Within r2SCAN+D4, trigonal ordered Mg0.5Zn0.5O in P3m1 (-2% (10-10) biaxial strain) is found to have a mean electronic relative permittivity of 3.706 and a long-wavelength refractive index (mean over directions) of 1.925.
Within PBE, rhombohedral Ag6MoO8Si in R3 (remark: doubtful) is found to have a mean electronic relative permittivity of 5.049 and a long-wavelength refractive index (mean over directions) of 2.247.
Within PBEsol, rhombohedral PtS7SeSn3 in R3m (uniaxial ε_[0001] = +1%, ε_⊥ = 0) (remark: doubtful) is found to have a mean electronic relative permittivity of 8.243 and a long-wavelength refractive index (mean over directions) of 2.871.
monoclinic ordered CdS0.75Se0.25 in Pm was studied in PBEsol (remark: doubtful), where its mean electronic relative permittivity equals 6.751 and its long-wavelength refractive index (mean over directions) equals 2.598. When CdS0.75Se0.25 (alloy, P63mc) is measured, the refractive index is 2.32 (film, transmission).
Mg5Zn2O7 in C2/m (+3% uniaxial strain along [010]) was studied in r2SCAN+D4, where its mean electronic relative permittivity equals 3.443 and its long-wavelength refractive index (mean over directions) equals 1.855.
Within PBEsol, cubic strontium titanate in Pm-3m (at p = 6 GPa) is found to have a mean electronic relative permittivity of 6.329. Experiment gives SrTiO3 (perovskite, Pm-3m) at ambient pressure an electronic permittivity of 5.2.
monoclinic Ge2N8Si3Sn in C2/m was studied in LDA (remark: doubtful), where its mean electronic relative permittivity equals 6.091.
cubic boron antimonide was studied in PBEsol, where its mean electronic relative permittivity equals 11.32.
Within PBEsol, Zn4Te3S in P-43m (remark: doubtful) is found to have a mean electronic relative permittivity of 8.609.
rhombohedral C2SiTi in R3m (in the ZrSiC2 lattice) was studied in PBEsol (remark: doubtful), where its mean electronic relative permittivity equals 13.56 and its long-wavelength refractive index (mean over directions) equals 3.683.
Within r²SCAN, BaLiAgGeSe4 in I-4 (+3% uniaxial strain along [001]) (remark: doubtful) is found to have a mean electronic relative permittivity of 5.884 and a long-wavelength refractive index (mean over directions) of 2.426.
Within PBE, cubic potassium tantalate (-0.8% (001) biaxial strain) is found to have a mean electronic relative permittivity of 5.330, a long-wavelength refractive index (mean over directions) of 2.309 and a birefringence (extraordinary less ordinary index) of 0.006. Experiment gives unstrained KTaO3 (Pm-3m) an electronic permittivity of 4.3 (single crystal, infrared reflectivity) and a refractive index of 2.152 (single crystal, refractive index at 1539 nm).